Calculated properties

formula  symmetry  case  experimental value  method  remark  result
tetragonal GaNiPtCu  P4/nmm  in the unit cell of PtAuNiGa  -  hybrid DFT (HSE06)  -  computed band gap 0.00 eV
cubic caesium silver bismuth bromide (Cs2AgBiBr6)  Fm-3m  +2.4% (001) biaxial strain  -  DFT (LDA)  -  directionally averaged hole effective mass (harmonic mean) 0.320 m_0; elastic strain energy 7.872 meV per atom; average in-plane stress (σ_xx + σ_yy)/2 (tensile > 0) 1.455 GPa
monoclinic RhSiS  P21/c  -  -  DFT (r2SCAN)  -  avg. NN distance at the Si site (4 neighbors) 2.378 Å
trigonal Pb3Al2La2Ge  P3m1  ε_[11-20] = +0.8%, uniaxial  -  DFT (r2SCAN)  -  density of states N(E) averaged over approximately E_F ± 0.2 eV 0.503 states/eV per atom
BaMgAu  P-62m  -1.5% uniaxial strain along [11-20]  -  DFT (r2SCAN)  -  a 8.514 Å; lattice constant c 4.380 Å; crystallographic density D_x 6.672 g/cm³; mean nearest-neighbour (NN) spacing 3.016 Å; shortest Mg–neighbor distance in the first coordination shell 2.774 Å; distance from Mg to its farthest first-shell neighbor 3.699 Å
post-perovskite magnesium metagermanate  -  -  MgGeO3 (C2/c): volume 10.88 Å³/atom (293 K, diffraction)  rigid-ion Morse (force field)  -  volume 9.4 A^3/atom
rhombohedral Mn3Si2  R-3m  -  -  DFT (r2SCAN)  -  density of states N(E) averaged over approximately E_F ± 0.2 eV 0.579 states/eV per atom; spin polarization near E_F 14.10 %; maximum atom-resolved spin moment 1.800 Bohr magnetons
rhombohedral silicon monoarsenide (SiAs)  R3m  -  -  r²SCAN+D3(BJ)  -  c33 32.12 GPa; c44 11.00 GPa; Poisson's ratio ν_H in the Hill approximation 0.213
ScSb3Se4Te2  -  nanosheet, uniaxially strained in-plane by +1%, normal to a shortest lattice vector  -  DFT (r2SCAN)  -  directionally averaged hole effective mass (harmonic mean) 0.683 m_0; elastic strain energy 0.474 meV per atom; in-plane uniaxial stress (+ tensile, − compressive) 0.571 N/m
orthorhombic Co3FeB4  Pmm2  -  -  DFT-PBEsol  -  crystallographic density D_x 7.529 g/cm³; mean nearest-neighbour (NN) spacing 1.953 Å; a 2.802 Å; cell length b 3.020 Å; lattice constant c 7.191 Å; avg. NN distance at the Co site (7 neighbors) 2.094 Å
tetragonal Sr4PBiS  I4mm  at 1 GPa  -  DFT (LDA)  -  computed band gap 0.41 eV
In7GaSe5S3  P3m1  -  -  HSE06+D3  -  a 3.931 Å; lattice constant c 33.82 Å; crystallographic density D_x 5.005 g/cm³; mean nearest-neighbour (NN) spacing 2.573 Å; shortest Se–neighbor distance in the first coordination shell 2.616 Å; distance from Se to its farthest first-shell neighbor 2.618 Å
triclinic C4H4O2  P-1  at 1 GPa  C4H4O2 (P-1): a = 5.016, b = 6.926, c = 7.084 Å (single crystal, 118 K, single-crystal X-ray diffraction, on the paper's own axes)  HSE06+D3  -  a 4.847 Å; cell length b 6.679 Å; lattice constant c 6.875 Å; crystallographic density D_x 1.479 g/cm³; mean nearest-neighbour (NN) spacing 1.127 Å; shortest O–neighbor distance in the first coordination shell 1.015 Å
trigonal ZrSn2SeTe5  P3m1  -  -  MACE-MPA-0 (machine-learned potential)  doubtful: it includes the strain energy of another functional's geometry  ΔH_f -0.41 eV per atom
Pb3SnS4  C2/c  -1.5% uniaxial strain along [001]  -  N12  -  volume 25.6 A^3/atom
hexagonal BeHgP  P63/mmc  -  -  revTPSS  -  computed band gap 0.00 eV
tetragonal ZnCo2Gd3  P4/mmm  -  -  DFT-PBEsol  doubtful  B_0 77 GPa
monoclinic C14H4Se12  P21  -  -  DFT (LDA)  -  electron effective mass 4.58 m_0
monoclinic Al5S6  C2/m  -  -  DFT-PBEsol  -  ΔH_f -0.85 eV per atom
orthorhombic Al2Cu12MgLi  Imm2  -  -  DFT (r2SCAN)  -  a 5.166 Å; cell length b 8.452 Å; lattice constant c 8.911 Å; crystallographic density D_x 7.236 g/cm³; mean nearest-neighbour (NN) spacing 2.543 Å; shortest Li–neighbor distance in the first coordination shell 2.541 Å
rhombohedral MgSnCd3Se5  R3m  -  -  PET-OMat-S (machine-learned potential)  -  volume 24.0 A^3/atom
Zr3Ni  Pm-3n  -  -  DFT-PBEsol  -  volume 18.8 A^3/atom
tetragonal Mo4Ti3  I4/mmm  +0.8% (001) biaxial strain  -  hybrid DFT (HSE06)  -  computed band gap 0.00 eV
tetragonal CuAgBaAs2  P4/nmm  -  -  DFT-PBEsol  -  ΔH_f -0.56 eV per atom
CrPd2  Fmmm  -  -  MS1  -  density of states N(E) averaged over approximately E_F ± 0.4 eV 0.659 states/eV per atom; maximum atom-resolved spin moment 2.903 Bohr magnetons
orthorhombic RhCu3Nb4  Pmmm  -  -  DFT-PBEsol  without LO-TO splitting  top zone-centre optical mode 263 cm^-1
tetragonal In6ScY  P4/mmm  -  -  mBEEF  -  density of states N(E) averaged over approximately E_F ± 0.2 eV 0.427 states/eV per atom
orthorhombic Ir3Co4Ru  Pmmm  -  -  DFT-PBEsol  -  net spin moment 0.45 μB/atom
Ir3Fe3Cu2  Cmmm  -  -  PET-OMat-S (machine-learned potential)  -  ΔH_f 0.06 eV per atom
monoclinic Al5Ni3Pt2  C2/m  +1.5% (001) biaxial strain  -  DFT (r2SCAN)  -  volume 13.1 A^3/atom
tetragonal Os2LuGe2  I4/mmm  -  -  DFT-PBEsol  -  ΔH_f -0.33 eV per atom
orthorhombic AgYBaSe3  Cmcm  +2% biaxial strain in (001), no Poisson relaxation  -  DFT-PBEsol  -  computed direct band gap 1.485 eV